1. lutetium scandium indium sulfide (LuScIn4S8) (C2/m), (010) plane strained biaxially by -3%, remaining dimensions unchanged: PBEsol (remark: without LO-TO splitting) top optical phonon 332 cm-1
2. InAsO4 (Cmmm): r2SCAN highest zone-centre vibration of the computed cell 800.0 cm⁻¹
3. Hf2Zn3Ga intermetallic (Pmm2): optB88-vdW (remark: doubtful: it includes the strain energy of another functional's geometry) energy of formation -0.29 eV/atom
4. IrPdAl4 intermetallic (C2/m): PBEsol volume 14.3 Å³/atom
5. Pt (Fm-3m), +3% uniaxial strain along [001], other dimensions held: OFR2 resistivity times mean free path, ρλ (in the basal plane) 3.616 10⁻¹⁶ Ω m², resistivity times mean free path, ρλ (along c) 3.692 10⁻¹⁶ Ω m², energy relative to the unstrained cell 14.17 meV/atom, uniaxial stress, positive in tension 9.591 GPa
6. 6H-ZnS (P63mc), under an applied pressure of 4.5 GPa: r2SCAN static permittivity 8.0; vs lab value: ZnS (sphalerite, F-43m) at ambient pressure: static permittivity = 8.3 (mineral)
7. strontium tin oxide (Sr2SnO4) (Pbam): PBEsol+D3(BJ) computed band gap 2.56 eV; vs lab value: Sr2SnO4 (Cmce): optical gap = 4.6 eV (roughly, at an unstated temperature, by optical absorption)
8. HfZr2TiO8 (I-42m), -1% biaxial strain in the (001) plane: HSE06 computed band gap 5.32 eV
9. lithium silver gallium sulfide (LiAgGa2S4) (I-42m): PBEsol elastic constant C33 82.05 GPa, elastic constant C44 26.06 GPa, highest zone-centre vibration of the computed cell 405.6 cm⁻¹, Poisson's ratio (Hill average) 0.329, longitudinal speed of sound in a polycrystal 4.780 km/s, transverse speed of sound in a polycrystal 2.412 km/s
10. HgLi2Cl3I (P1): r2SCAN density 3.777 g/cm³, mean distance to the nearest neighbour 2.428 Å, lattice constant a 5.703 Å, lattice constant b 5.895 Å, lattice constant c 6.897 Å, mean distance from the Li site to its 4 nearest neighbours 2.482 Å
11. L21 AlCo2Mn, biaxial ε_∥ = -0.8%, (001) plane: r2SCAN volume 11.3 Å³/atom
12. VMo3 intermetallic (Immm): r2SCAN phonon-limited resistivity at 300 K 4.9 μΩ cm